Within r²SCAN+rVV10, tetragonal CuHg2AlTe4 (I-42m) is found to have a volume of 30.7 Å³ per atom. tetragonal Ba5Bi2O2 (P4/mmm) was studied in r2SCAN meta-GGA, where its volume equals 34.5 Å³ per atom. Within r2SCAN meta-GGA, tetragonal Ti4MoTe4 (I4/m) (NSP calculation) is found to have a volume of 21.9 Å³ per atom. orthorhombic TaNb2C2 (Immm) was studied in r2SCAN meta-GGA, where its volume equals 13.1 Å³ per atom. tetragonal SrCu2Al9 (I41/amd) was studied in r2SCAN meta-GGA, where its volume equals 17.1 Å³ per atom. monoclinic Zn3Al2Se6 (C2) was studied in HSE06 hybrid DFT, where its volume equals 24.0 Å³ per atom. Within r2SCAN meta-GGA, rhombohedral Zn3InGaO6 (R3m) is found to have a volume of 11.7 Å³ per atom. Within r2SCAN meta-GGA, Na2Si2O5 (Pbcn) is found to have a volume of 13.7 Å³ per atom. In the lab, Na2Si2O5 (P21/c) shows a volume of 12.80 Å³/atom (diffraction).